Calculated properties

formula, space group, case, theory, remark, result, experiment
Mg8SiSn3, -, "(111) film, about 12 Å thick, with Zn for the outermost Mg", HSE, -, theoretical E_g^dir 0.189 eV, -
Ca5As4P4, C2/m, -, GGA-PBEsol, -, theoretical E_g^dir 0.835 eV, -
dicalcium silicate, C2/c, "(001)-oriented surface, 8.9 Å thick film", r2SCAN+rVV10, -, theoretical E_g^dir 4.447 eV, -
ordered GaAs0.6Sb0.4, I-4m2, "(100)-oriented surface, 6.2 Å thick film", HISS, -, theoretical E_g^dir 1.126 eV, "GaAs0.6Sb0.4 (alloy, F-43m): band gap 0.95 eV (298 K, E0 transition; flash-evaporated films and bulk samples, optical measurement)"
ordered Ga0.4Al0.6N, C2/m, "(010)-oriented surface, 8.2 Å thick film", HSEsol, -, theoretical E_g^dir 3.387 eV, "Ga0.4Al0.6N (alloy, wurtzite, P63mc): band gap 4.72 eV (film, 295 K, optical transmission)"
Ag2Ga2SSe3, C2, -, HISS, -, theoretical E_g^dir 2.043 eV, -
alpha-tin monoxide, -, "2D sheet, 1-layer slab", LDA, -, theoretical E_g^dir 3.266 eV, bulk SnO (P4/nmm): smallest direct gap 2.27 eV
Si2Te2I, P-1, "2D sheet, 2 ML", HSE06+D3, -, theoretical E_g^dir 2.553 eV, -
Tl2SeCl2Br4, I4/m, "(101)-oriented surface, 11.6 Å thick film", HSE, -, theoretical E_g^dir 2.793 eV, -
CsMoTeO6, P312, "(11-20)-oriented surface, 5.4 Å thick film", HSE, doubtful, theoretical E_g^dir 0.834 eV, -
SrMg3SnN4, Cm, "(010)-oriented surface, 6.9 Å thick film", r2SCAN+rVV10, -, theoretical E_g^dir 0.484 eV, -
hexagonal YH3O3, -, "(0001)-oriented surface, 8.7 Å thick film", N12-SX, -, theoretical E_g^dir 5.368 eV, -
Ag2ZrCl6, R-3, "(0001)-oriented surface, 17.5 Å thick film", GGA-PBEsol, -, theoretical E_g^dir 2.298 eV, -
NaLi2AgI4, I-42m, "(100)-oriented surface, 13.2 Å thick film", HSE, -, theoretical E_g^dir 3.566 eV, -
SrY2F8, C2, -, r²SCAN, -, theoretical E_g^dir 7.484 eV, -
Ba2MgO3, C2/c, -, HISS, -, theoretical E_g^dir 5.784 eV, -
BaSrPt, P3m1, "(11-20) surface, 4.4 Å film", HSE, doubtful: the gap is so narrow that the bands may be crossed or inverted, theoretical E_g^dir 0.330 eV, -
BaCa2P2, P-3m1, "(10-11)-oriented surface, 10.8 Å thick film", r2SCAN+D3(BJ)-ATM+SOC, -, theoretical E_g^dir 1.890 eV, -
ScIn3GaN5, Imm2, "(100)-oriented surface, 3.4 Å thick film", HISS, "doubtful: the cells may differ in a second way, such as a distortion that only some of them made, so their differences needn't come from the stated change", theoretical E_g^dir 2.535 eV, -
ordered Mg0.5Hg0.5Se, Cm, -, HSE, -, theoretical E_g^dir 1.485 eV, -
Ba2Bi, I4/mmm, "(100)-oriented surface, 5.2 Å thick film", LDA, doubtful: the gap is so narrow that the bands may be crossed or inverted, theoretical E_g^dir 0.141 eV, -
YScTe3, P21/m, -, HISS+SOC, -, theoretical E_g^dir 1.167 eV; hole effective mass (harmonic mean over directions) 0.292 m_e, -
In2Al2P3As, P3m1, "(11-20)-oriented surface, 4.0 Å thick film", sX-LDA, -, theoretical E_g^dir 2.537 eV, -
calcium carbonate, P-1, "(001)-oriented surface, 6.2 Å thick film", r2SCAN+rVV10, doubtful, theoretical E_g^dir 5.326 eV, -
KBiO2, C2/c, "(100)-oriented surface, 9.6 Å thick film", mTASK, -, theoretical E_g^dir 3.530 eV, -
Ga3AlP2Sb2, R3m, "(11-20)-oriented surface, 8.2 Å thick film", HSE, -, theoretical E_g^dir 1.816 eV, -
wurtzite MgS, P63mc, "(11-20) surface, 6.0 Å film", HSE, -, theoretical E_g^dir 4.284 eV, -
Lu2MoO6, I-42m, "(101)-oriented surface, 7.7 Å thick film", HISS, -, theoretical E_g^dir 5.835 eV, -
YHBrI, P63mc, "2D sheet, 1-layer slab", HISS, -, theoretical E_g^dir 4.856 eV, -
SrPb2F6, Immm, -, GGA-PBEsol, -, theoretical E_g^dir 4.733 eV, -
yttrium fluoroselenide, P63/mmc, "(11-20)-oriented surface, 3.9 Å thick film", vdW-DF2, -, theoretical E_g^dir 1.560 eV, -
BTO, P21/m, "(001)-oriented surface, 12.6 Å thick film", HSE, -, theoretical E_g^dir 5.329 eV, "bulk BaTiO3 (tetragonal, P4mm): smallest direct gap 3.13 eV (single crystal, 298 K, from k^2 extrapolation, optical absorption edge)"